First-principles data

DFT (LDA) gives GaSb3Se3Te3 (Cm) (on the lattice of ScSb3Se3Te3) a computed band gap of 0.00 eV.

DFT-PBEsol predicts that FePb2TaO6 (Fm-3m) has a largest spin moment on one atom of 4.001 μB. Experiment gives FePb2TaO6 (alloy, R3m) an ordered moment of 3.08 μB (for Fe, 10 K, neutron powder diffraction).

DFT-PBE gives an atomically thin sheet of Bi1 S3 Sb1 (strained -0.8% along both in-plane axes) (remark: doubtful) an ionization potential of 6.15 eV.

DFT-PBE gives ordered Nb0.5Ta0.5W (P2/m) (biaxially strained by -1.6% in the (001) plane) a volume of 16.8 Å³ per atom.

DFT-PBE predicts that Co1 Cu1 In1 (P3m1) (biaxially strained by -1% in the (0001) plane) has a computed band gap of 0.00 eV.

GW (G0W0 from PBE) predicts that ordered Hf0.25Ti0.25Zr0.5O2 (I-42m) has a computed smallest direct gap of 5.433 eV.

PET-MAD-S 1.6 (machine-learned potential) predicts that cubic perovskite potassium germanium iodide has a volume of 41.0 Å³ per atom.

AM05 gives Sc6InN7 (Immm) a computed band gap of 0.30 eV.

MACE-MPA-0 (machine-learned potential) gives Hg1 Mn1 S1 Se1 (P3m1) an elastic constant C44 of 9.07 GPa, a Poisson's ratio (Hill average) of 0.389, a longitudinal speed of sound in a polycrystal of 3.175 km/s, a transverse speed of sound in a polycrystal of 1.352 km/s and an elastic Debye temperature of 152.2 K.

GFN1-xTB (tight binding) predicts that hexagonal close-packed rhodium (remark: without LO-TO splitting) has a highest zone-center phonon frequency of 180 cm⁻¹.

WC gives Co1 Mo1 (R-3m) a net magnetic moment of 0.00 μB per atom.

DFT-PBEsol predicts that Sc2ReO5 (P4/n) (on the lattice of Y2ReO5) has a mean distance to the nearest neighbour of 1.994 Å and a mean distance from the Sc site to its 8 nearest neighbours of 2.395 Å.

HSE06@PBE gives defect chalcopyrite mercury thiogallate a computed band gap of 2.68 eV. In experiments on it, the band gap is 2.84 eV (defect chalcopyrite, 298 K).

vdW-DF-cx gives O4 Ti1 W1 (Pmn21) (under 6 GPa) a density of states within about 0.4 eV of the Fermi level of 0.406 states/eV per atom.

DFT-PBE gives B1 In1 P2 (R3m) a lattice constant a of 3.687 Å, a lattice constant c of 37.74 Å, a density of 4.207 g/cm³ and a mean distance to the nearest neighbour of 2.171 Å.

DFT-PBE predicts that ordered Hf0.5Ti0.5S0.5Se1.5 (P3m1) (remark: doubtful) has a density of states within about 0.2 eV of the Fermi level of 0.181 states/eV per atom.